{"compound": "tetragonal BaMnSn", "space_group": "P4/nmm, tetragonal", "method": "r²SCAN+rVV10", "volume per atom [Å3/atom]": 31}
{"compound": "monoclinic Cs₂PbBrF₅", "space_group": "Cm, monoclinic", "method": "r²SCAN+rVV10", "net spin moment [μB/atom]": 0.0}
{"compound": "rhombohedral Ba₂BiTaO₆", "space_group": "R3̄, rhombohedral", "measured": "Ba2BiTaO6 (R-3): band gap = 3.2 eV (film, 40 nm, optical absorption)", "method": "HSE06", "calculated minimum direct band gap [eV]": 3.64}
{"compound": "Cm3Pd2Ga5Al4", "space_group": "C2/m", "method": "r2SCAN", "maximum atomic magnetic moment μ_max [μB]": 6.96, "μ_0M [T]": 0.00, "modulus of the electron spin polarization P(E_F) [%]": 0.0, "magnetic energy difference ΔE = E_other − E_FM (lowest-energy other order) [meV per magnetic atom]": -11}
{"compound": "tetragonal CsOsO₄", "space_group": "I4₁/a, tetragonal", "method": "r2SCAN", "maximum atomic magnetic moment μ_max [μB]": 0.30, "μ_0M [T]": 0.00}
{"compound": "tetragonal TiNi₂", "space_group": "I4/mmm, tetragonal", "method": "r2SCAN", "volume per atom [Å3/atom]": 12}
{"compound": "Cu2Fe5S8", "space_group": "P-42m", "method": "r2SCAN", "heat of formation [eV atom⁻¹]": -0.5}
{"compound": "rhombohedral ScB₃C₃", "space_group": "R3c, rhombohedral", "system": "no spin", "method": "PBE", "volumetric mass density [g/cm³]": 3.49, "cohesive energy E_c [eV atom⁻¹]": 6.59, "density of states at the Fermi level [per eV per atom]": 0.11}
{"compound": "monoclinic CaMnO(AsO₄)", "space_group": "C2/c, monoclinic", "method": "r²SCAN+U", "volume per atom [Å3/atom]": 12}
{"compound": "cubic UCo₂Sn", "space_group": "Fm3̄m, cubic", "method": "r2SCAN", "volume per atom [Å3/atom]": 17}
{"compound": "tetragonal YRu₂Ge₂", "space_group": "I4/mmm, tetragonal", "method": "r2SCAN", "K_0 [GPa]": 147}
{"compound": "hexagonal CoPO₃F", "space_group": "P6₃mc, hexagonal", "system": "double counting: following, kelvin: 600", "method": "PBEsol+DMFT at 600 K, paramagnetic", "calculated paramagnetic-phase band gap from dynamical mean-field theory [eV]": 5.7, "max. long-lived local moment m_z (DMFT, PM phase) [μB]": 2.9, "largest unscreened (instantaneous) local moment along one axis within DMFT [μB]": 2.91}
{"compound": "trigonal beryllium carbonate", "space_group": "P3₁21, trigonal", "method": "an optimally tuned hybrid (PBE-based)", "min. direct gap minus E_g (optimally tuned hybrid DFT) [eV]": 0.15, "tuned short-range Fock exchange fraction α [%]": 37.5, "quadratic spread of the Wannier function used to tune the functional [Å²]": 2.01}
{"compound": "cubic YPb₃", "space_group": "Pm3̄m, cubic", "method": "r2SCAN", "ratio of the DOS at E_F to the average DOS on the fuller side": 1.09, "average density of states on the fuller side [per eV per atom]": 0.60}
{"compound": "ZnGaSbTe", "space_group": "P3m1", "system": "temperature: 300, doping: 20", "method": "scattering in proportion to the density of states in r²SCAN with spin-orbit coupling", "thermopower at room temperature for electron doping of 10²⁰ cm⁻³ in the DOS scattering model [μV/K]": 63, "thermopower at p = 10²⁰ cm⁻³ and T = 300 K with a scattering rate proportional to the density of states [μV/K]": -22}
{"compound": "rhombohedral Ca₂Mn₃O₈", "space_group": "R3̄m, rhombohedral", "method": "r2SCAN", "remark": "the magnetic order is undecided", "net spin moment [μB/atom]": 0.7}
{"compound": "tetragonal LaScSb", "space_group": "I4/mmm, tetragonal", "system": "no spin", "method": "r2SCAN", "heat of formation [eV atom⁻¹]": -1.0}
{"compound": "monoclinic NaYSi₂O₆", "space_group": "P2₁/c, monoclinic", "method": "G₀W₀@r²SCAN, before the exciton", "calculated G₀W₀ quasiparticle gap (excitonic effects neglected) [eV]": 7.95}
{"compound": "cubic silver copper sulfide", "space_group": "P2₁3, cubic", "measured": "AgCuS (Pmc21): volume = 17.63 Å³/atom (120 K, diffraction)", "method": "r2SCAN", "volume per atom [Å3/atom]": 17}
{"compound": "Ba5Ru2O9Br2", "space_group": "P63/mmc", "method": "r²SCAN+rVV10", "G [GPa]": 19, "elastic modulus [GPa]": 49}
{"compound": "monoclinic Pd₃S₄Br₂", "space_group": "C2/m, monoclinic", "method": "optB86b-vdW", "volume per atom [Å3/atom]": 21}
{"compound": "orthorhombic CuSiO₂F₂", "space_group": "Imma, orthorhombic", "method": "r²SCAN+rVV10", "maximum atomic magnetic moment μ_max [μB]": 0.71, "μ_0M [T]": 0.00, "magnetic energy difference ΔE = E_other − E_FM (lowest-energy other order) [meV per magnetic atom]": -15}
{"compound": "triclinic K₂WF₇", "space_group": "P1, triclinic", "method": "r²SCAN+U", "volume per atom [Å3/atom]": 18}
{"compound": "orthorhombic mercury(II) chloride", "space_group": "Pnma, orthorhombic", "measured": "formation enthalpy = -223.4 kJ/mol (298 K)", "method": "r²SCAN+D4", "heat of formation [eV atom⁻¹]": -0.8}
{"compound": "tetragonal LiGdCl₄", "space_group": "I4₁/a, tetragonal", "method": "r2SCAN", "maximum atomic magnetic moment μ_max [μB]": 6.97, "μ_0M [T]": 0.59, "magnetic energy difference ΔE = E_other − E_FM (lowest-energy other order) [meV per magnetic atom]": 0.0}
{"compound": "cubic Mg₃NiO₄", "space_group": "Pm3̄m, cubic", "method": "r²SCAN+rVV10", "volumetric mass density [g/cm³]": 4.45, "energy above the convex hull of competing phases [meV per atom]": -5, "cohesive energy E_c [eV atom⁻¹]": 5.31}
{"compound": "monoclinic MgNiSi₂O₆", "space_group": "C2/c, monoclinic", "method": "r²SCAN+U", "heat of formation [eV atom⁻¹]": -2.8}
{"compound": "tetragonal CsTl₄F₅", "space_group": "I4̄, tetragonal", "method": "HSE06", "heat of formation [eV atom⁻¹]": -1.9}
{"compound": "orthorhombic Ga₂SbAs", "space_group": "Pmc2₁, orthorhombic", "measured": "GaAs0.5Sb0.5 (alloy, F-43m): band gap = 0.81 eV", "method": "HSE06", "calculated bandgap [eV]": 0.7}
{"compound": "cubic potassium metaarsenate", "space_group": "I4₁32, cubic", "method": "r2SCAN", "net spin moment [μB/atom]": 0.0}
{"compound": "orthorhombic K₃OsN₃", "space_group": "Cmcm, orthorhombic", "method": "r²SCAN+rVV10", "volumetric mass density [g/cm³]": 3.92, "energy above the convex hull of competing phases [meV per atom]": -136, "cohesive energy E_c [eV atom⁻¹]": 3.98}
{"compound": "rhombohedral Fr₂CdNiF₆", "space_group": "R3̄m, rhombohedral", "method": "r²SCAN+U", "K_0 [GPa]": 57}